Calculated properties

TPSS run on trigonal Ba2O3Sr [P-3m1] finished: hole effective mass mh* harmonically averaged over directions = 1.601 m_0
PBE run on cubic Ag2AuSc [Fm-3m], at the lattice parameters of AuScZn2 finished: average DOS within approximately ±0.2 eV of the Fermi level = 0.615 states/eV per atom, average band velocity magnitude at EF = 5.549 10⁵ m/s
PBE run on cubic P4TlY3Zn [P-43m], (001) plane strained biaxially by +0.8% finished: volume = 31 Å³/atom
LDA run on ZrTiP2Cl2, sheet finished: theoretical band gap = 1.7 eV
revPBE run on orthorhombic CoOSSr [Pmmm] (remark: doubtful) finished: net magnetization = 0.6 Bohr magnetons per atom
r2SCAN run on W3Mo5N8 [C2/m] (remark: doubtful: the cells may differ in a second way, such as a distortion that only some of them made, so their differences needn't come from the stated change) finished: mass per unit volume = 11.81 g/cc, ⟨dNN⟩ = 2.169 Å, unit-cell parameter a = 9.860 Å, unit cell dimension b = 5.690 Å, unit-cell parameter c = 5.729 Å
HSE03 run on trigonal ordered Hg0.5Zn0.5Te [P3m1] (remark: doubtful: differences from other cells or methods may come from unequal k-meshes, smearings or other settings) finished: theoretical smallest direct gap = 0.668 eV
PBEsol run on rhombohedral copper indium disulfide (CuInS2) [R3m] finished: energy relative to the I-42d phase = 61.54 meV/atom
PET-OMat-S (machine-learned potential) run on orthorhombic Ge4Hf2NbTa [Pmmm] finished: formation energy from the elements = -0.3 eV/atom
r2SCAN run on zinc-blende niobium mononitride (remark: doubtful: it includes the strain energy of another functional's geometry) finished: energy relative to the rock-salt phase = 221.2 meV/atom
PBEsol+D3(BJ) run on moissanite-6H (carborundum), (0001) plane strained biaxially by +1.5% finished: theoretical smallest direct gap = 3.026 eV [expt.: unstrained SiC (3C, F-43m): smallest direct gap = 6.0 eV (298 K)]
rev-vdW-DF2 run on Pb2NiN2 [I4/mmm], at 4 GPa finished: volume = 16 Å³/atom
WC run on MnBiSbSe4, sheet finished: ionization energy = 4.9 eV
PBEsol run on trigonal As2GaIn2N [P3m1] (remark: without LO-TO splitting) finished: highest-frequency Γ mode without LO–TO splitting = 500 cm-1
PBE+U run on double perovskite CoO6ReSr2 finished: unit-cell parameter a = 5.631 Å, unit-cell parameter c = 7.998 Å [expt.: a = 5.563, c = 7.952 Å (powder, neutron diffraction)]
PET-OMat-S (machine-learned potential) run on hexagonal Br3CsHg [P6_3/mmc] finished: volume = 38 Å³/atom [expt.: Br3CsHg (P32): volume = 37.04 Å³/atom (296 K, diffraction)]
PBEsol run on tetragonal magnesium chromate(VI) (MgCrO4) [I4_1/amd] finished: formation energy from the elements = -2.1 eV/atom [expt.: MgCrO4 (phase not stated): formation enthalpy = -1342.8 kJ/mol (298 K)]
PBEsol run on orthorhombic strontium hafnium oxide (SrHfO3) [Cmcm] finished: volume = 13 Å³/atom
GW (G₀W₀@PBEsol) run on K2AuAs [Cmcm], +2% biaxial strain in the (001) plane finished: theoretical band gap = 1.5 eV
vdW-DF-C09 run on β-gallium monosulfide (remark: without LO-TO splitting) finished: highest-frequency Γ mode without LO–TO splitting = 363 cm-1 [expt.: highest zone-centre phonon = 360 cm⁻¹ (hexagonal layered, 300 K, Raman spectroscopy)]
HSE06 run on rhombohedral ordered Sn0.2Si0.8 [R3m], +2.4% (0001) biaxial strain, out-of-plane dimension fixed finished: theoretical smallest direct gap = 0.716 eV
PET-OMat-S (machine-learned potential) run on monoclinic NbSbTe5 [Pm] finished: lowest optical phonon frequency at Γ (imaginary shown as negative) = -82.22 cm-1
r2SCAN+rVV10 run on trigonal Pt2SnTe6 [P-3m1], uniaxial strain ∥ [0001]: -2.4% finished: theoretical band gap = 0.0 eV
PBE+D3(BJ) run on trigonal Pt3SSe7V [P3m1] finished: mass per unit volume = 8.578 g/cc, ⟨dNN⟩ = 2.499 Å, unit-cell parameter a = 3.695 Å, unit-cell parameter c = 19.99 Å, avg. NN distance at the V site (6 neighbors) = 2.500 Å